Calculated properties

formula	space group	case	functional	remark	computed energy band gap [eV]	measured
Cd6ZnSTe6	Cm	-0.5% biaxial strain in the (100) plane	HSE06@PBE	-	1.41	-
In2RbCsBrCl5	#44	-	r2SCAN	-	1.34	-
GaS	#166	-	LDA	-	1.37	GaS (3-layer polytype, R-3m): band gap 2.55 eV (film, room-temperature photoluminescence)
ZnMg3O4	#12	-1.2% biaxial strain in the (001) plane	PBEsol	-	3.35	-
MgB2I8	#164	-	HSE06@PBE	-	1.66	-
Ga2TeSe	#160	-	HSE03	-	0.81	GaTe0.5Se0.5 (alloy, monoclinic, C2/m): band gap 1.8 eV (nanostructure, photoluminescence)
Ru4GeSi3	#146	on the lattice of Ni4GeSi3	PBE	doubtful: the gap is so narrow that the bands may be crossed or inverted	0.14	-
TiSiO4	#65	-0.5% biaxial strain in the (001) plane	PBE	-	1.10	-